optB88-vdW predicts that a (101) slab of TlSe-type InTlTe2 (space group I4/mcm, no. 140) (8.1 Å thick) (remark: doubtful: the cells may differ in a second way, such as a distortion that only some of them made, so their differences needn't come from the stated change) has an ionization potential of 4.45 eV.

In the lab, La2O3 (Ia-3) shows a volume of 18.62 Å³/atom (diffraction). GGA-PBEsol predicts that hexagonal lanthana (space group P-3m1, no. 164) has a volume of 16.0 Å³ per atom.

DFT-LDA gives a niobium atom occupying a tantalum lattice site (4-fold site) in alpha-pentatantalum trisilicide (5% Nb-doped) a lattice constant a of 6.465 Å, a lattice constant c of 11.73 Å, a mean distance from the doped site to its 4 nearest neighbours of 2.531 Å and a change in volume per atom of 0.046 %.

MACE-MPA-0+D3(BJ) (machine-learned potential) gives the (001) surface of Na4IrO4 (space group I4/m) (7.0 Å film) a surface energy of 0.78 J/m².

GGA-PBE gives Y2ScGaAlN5 (space group Cm) a mean electron effective mass of 0.37 electron masses.

DFT-LDA gives a 2D slab of titanium trisulfide (TiS3) (space group P21/m, no. 11) (1 ML) an ionization potential of 5.54 eV.

PBE+D3(BJ) predicts that a neutral Ge-on-Mg antisite in MgGeO3 (space group C2/m) (30-atom cell, from the pure elements) (remark: doubtful: it includes the strain energy of another functional's geometry) has a formation energy of 4.68 eV.

Experimentally, undoped InGaO3 (β-Ga2O3 type, C2/m) has a band gap of 3.3 eV (approximate). GGA-PBE predicts that a fluorine atom occupying an oxygen lattice site (4-fold site) in InGaO3 II (16.7% F-doped) has a theoretical widest gap near the Fermi level of 0.937 eV and a theoretical gap between filled and empty levels of 0.000 eV.

r²SCAN gives a (11-20) slab of In2AlNP2 (space group P3m1, no. 156) (5.8 Å thick) an electron affinity of 4.38 eV.

In experiments on ZnSiO3 (C2/c), the volume is 11.05 Å³/atom (diffraction). MACE-MPA-0 (machine-learned potential) gives zinc metasilicate (ZnSiO3) (space group R32, no. 155) a volume of 9.2 Å³ per atom.

GGA-PBE gives a (100) slab of Ta4WC5 (space group I4/m, no. 87) (10.6 Å thick) a density of states within about 0.2 eV of the Fermi level of 0.330 states/eV per atom.

PET-OMat-S (machine-learned potential) predicts that MgLa6In (space group P1) has a volume of 33.9 Å³ per atom.